First-principles data

[DFT (r2SCAN)] NbTaSi2 in Pmm2, at 2.5 GPa: mean atomic volume = 15.4 A^3/atom
[DFT (PBE)] CaLu₂Ni₂In₇ in R3̄m, rhombohedral: mean atomic volume = 23.0 A^3/atom
[MACE-MPA-0 (machine-learned potential)] ScCu₂InO₄ in C2/m, monoclinic: mean atomic volume = 13.8 A^3/atom
[DFT (PBE)] Fe₂Co₂PdPtMnNi in R3m, rhombohedral: mean atomic volume = 13.0 A^3/atom
[vdW-DF-cx] WMoO₆ in P4/n, tetragonal, -2.25% uniaxial strain parallel to [100]: mean atomic volume = 13.2 A^3/atom
[TPSS] ZrAlC₂ in P4/mmm, tetragonal: mean atomic volume = 11.8 A^3/atom
[DFT (PBE)] In₂GaSb₃ in I4̄m2, tetragonal: mean atomic volume = 34.8 A^3/atom
[RPBE] B1 MgO, biaxially strained by +1.2% in the (111) plane: mean atomic volume = 10.3 A^3/atom; vs experiment: unstrained MgO (Fm-3m): volume 9.33 Å³/atom (diffraction)
[DFT (PBE)] Cd4SSe3 in Cm: mean atomic volume = 28.9 A^3/atom
[MACE-MPA-0 (machine-learned potential)] LaLuTa₂O₈ in C2, monoclinic, biaxially strained by -3.6% in the (100) plane: mean atomic volume = 12.4 A^3/atom
[DFT (PBEsol)] TiO₂ in P3₂21, trigonal: mean atomic volume = 19.7 A^3/atom; vs experiment: TiO2 (P42/mnm): volume 10.41 Å³/atom (diffraction)
[LAK] In₂AlSb₃ in P3m1, trigonal, -1% uniaxial strain parallel to [112̄0]: mean atomic volume = 34.9 A^3/atom
[DFT (PBE)] orthorhombic Sr₂Si in Pnma, orthorhombic, biaxially strained by +1.5% in the (010) plane: mean atomic volume = 34.2 A^3/atom; vs experiment: unstrained Sr2Si (Pnma): volume 33.35 Å³/atom (diffraction)
[WC] diamond (C), 12 GPa: mean atomic volume = 5.6 A^3/atom; vs experiment: C (Fd-3m) at ambient pressure: volume 5.67 Å³/atom (323 K, diffraction)
[PBE+D3(BJ)] SiC in P6₃/mmc, hexagonal: mean atomic volume = 15.8 A^3/atom; vs experiment: SiC (24-layer polytype, R3m): volume 10.37 Å³/atom (diffraction)
[PET-OMat-S (machine-learned potential)] Ti₂GeSi₃ in C2, monoclinic, biaxially strained by -3% in the (001) plane: mean atomic volume = 13.9 A^3/atom
[SevenNet-0 (machine-learned potential)] HfZr₂TiO₈ in P4̄m2, tetragonal: mean atomic volume = 11.2 A^3/atom
[CHGNet 0.3.0 (machine-learned potential)] ZrNbCN in P4/mmm: mean atomic volume = 11.9 A^3/atom
[DFT (PBEsol)] chalcopyrite AgInSe2 in I-42d: mean atomic volume = 27.2 A^3/atom; vs experiment: volume 27.00 Å³/atom (diffraction)
[DFT-LDA] fluorite-type Al₂Cu, biaxially strained by +1% in the (111) plane: mean atomic volume = 15.4 A^3/atom; vs experiment: unstrained Al2Cu (I4/mcm): volume 14.96 Å³/atom (diffraction)
[rev-vdW-DF2] W₂SSe₂Te in P3m1, trigonal, 0% unlike-species pairs, P3m1 ordering: mean atomic volume = 21.0 A^3/atom
[DFT (PBEsol)] In₂PAs in P3m1, trigonal: mean atomic volume = 26.6 A^3/atom
[DFT (PBE)] Pt in Fm3̄m, cubic: mean atomic volume = 15.6 A^3/atom; vs experiment: volume 15.08 Å³/atom (diffraction)
[DFT (PBEsol)] SiO₂ in Fd3̄m, cubic, 3 GPa: mean atomic volume = 16.8 A^3/atom; vs experiment: SiO2 (Fd-3m) at ambient pressure: volume 15.04 Å³/atom (diffraction)
[DFT (r2SCAN)] LiAuO in C2/c, at 2.5 GPa: mean atomic volume = 12.9 A^3/atom
[DFT (PBEsol)] Y5GaN6 in P-6m2: mean atomic volume = 16.0 A^3/atom
[PBE+D3(BJ)] CdI2-type MgBr₂: mean atomic volume = 26.4 A^3/atom
[DFT-LDA] Cr₂PBr₂I in Pmm2, orthorhombic, NSP calculation: mean atomic volume = 20.3 A^3/atom
[DFT (PBEsol)] Li₄CaN₂ in I4₁/amd, tetragonal: mean atomic volume = 12.6 A^3/atom
[MACE-MPA-0 (machine-learned potential)] GdCuSn in P6₃mc, hexagonal, +1% uniaxial strain parallel to [11̄00]: mean atomic volume = 22.4 A^3/atom
[DFT (PBEsol)] AlB₅N₄As₂ in Cm, monoclinic: mean atomic volume = 12.1 A^3/atom
[GFN1-xTB (tight binding)] TaSi₅Ge₆ in Pmm2, orthorhombic: mean atomic volume = 23.0 A^3/atom